Calculated properties

| Formula | Space group | Method | Remark | Incompressibility [GPa] | observed |
|---|---|---|---|---|---|
| Ti3CuAg2S8 | R-3m | DFT-PBEsol | - | 90 | - |
| MgAl2SeS3 | Cm | PET-OMat-S+D3(BJ) (machine-learned potential) | - | 46 | - |
| CsRb3Ca2H8 | Amm2 | MACE-MPA-0+D3(BJ) (machine-learned potential) | - | 24 | - |
| Ti2Ni3Cu | P-3m1 | DFT-PBEsol | - | 184 | - |
| orthorhombic Ba2Mn2CoNiP4 | C222, no. 21 | DFT-r2SCAN | - | 95 | - |
| monoclinic hafnium zirconium chromium nitride (HfZr2Cr2N5) | C2/m, no. 12 | DFT-PBEsol | - | 244 | - |
| tetragonal titanium tungsten phosphide (Ti2WP2) | P4/mbm, no. 127 | DFT-PBEsol | - | 199 | - |
| orthorhombic Ca3PClIBr | Pmmm, no. 47 | PET-OMAD-S (machine-learned potential) | - | 38 | - |
| Co4NiCu2 | C2/m | EAM (force field) | - | 161 | - |
| tetragonal RhCu2In intermetallic | I-4m2, no. 119 | MACE-MPA-0 (machine-learned potential) | - | 127 | - |
| Mo2AsP | Pmc21 | DFT-r2SCAN | - | 185 | - |
| orthorhombic rhodium platinum boride (RhPt2B) | Pmmn, no. 59 | DFT-PBEsol | - | 253 | - |
| hexagonal palladium indium antimonide (Pd6InSb) | P-6m2, no. 187 | DFT-r2SCAN | - | 163 | - |
| tetragonal HfTi3Mn2 intermetallic | P4/mmm, no. 123 | DFT-r2SCAN | - | 145 | - |
| trigonal molybdenum aluminum nitride (MoAlN2) | P3m1, no. 156 | SevenNet-l3i5 (machine-learned potential) | - | 220 | - |
| cubic scandium gallium nitride (Sc6Ga2N) | Fm-3m, no. 225 | PET-MAD-S 1.6 (machine-learned potential) | - | 86 | - |
| La5In3 | I4/mcm | DFT-PBEsol | - | 45 | - |
| Mn3Sn2 | R-3m | DFT-r2SCAN | not the ground state; doubtful | 55 | - |
| orthorhombic Ca2PdAu intermetallic | Cmmm, no. 65 | SevenNet-0 (machine-learned potential) | - | 51 | - |
| orthorhombic Cd2Zn5HgS2Te6 | Amm2, no. 38 | SevenNet-0 (machine-learned potential) | - | 42 | - |
| PdFeCu3Ni2 | P1 | EAM (force field) | - | 131 | - |
| rhombohedral cesium rhodium selenide (CsRhSe2) | R3m, no. 160 | MACE-MPA-0 (machine-learned potential) | - | 52 | - |
| hexagonal calcium palladium aluminum germanide (Ca3PdAl3Ge2) | P-62m, no. 189 | MACE-MPA-0 (machine-learned potential) | - | 64 | - |
| monoclinic lanthanum tungsten oxide (La2WO6) | P21/c, no. 14 | CHGNet 0.3.0 (machine-learned potential) | - | 52 | - |
| tetragonal magnesium mercury zinc selenide (MgHgZn2Se4) | I-42m, no. 121 | PET-OMat-S+D3(BJ) (machine-learned potential) | - | 55 | - |
| Cu2SnS3 | Imm2 | PET-OMat-S (machine-learned potential) | - | 65 | - |
| tetragonal WRu2Ga intermetallic | P4/mmm, no. 123 | PET-OMAD-S (machine-learned potential) | - | 267 | - |
| A15 V3Si | Pm-3n | DFT-PBEsol | doubtful: the cell is unstable against strain in DFT | 208 | bulk modulus = 171 GPa (300 K) |
| tetragonal potassium scandium telluride (KScTe4) | P4/nbm, no. 125 | PET-OMat-S (machine-learned potential) | - | 28 | - |
| monoclinic Li3Nb2VCo3Al3 | Cc, no. 9 | PET-OMat-S (machine-learned potential) | - | 120 | - |
| hexagonal Pt2SnBi intermetallic | P-6m2, no. 187 | DFT-PBEsol | - | 130 | - |
| rhombohedral zinc cadmium tin oxide (ZnCdSn2O6) | R3, no. 146 | DFT-HSE06 | - | 188 | - |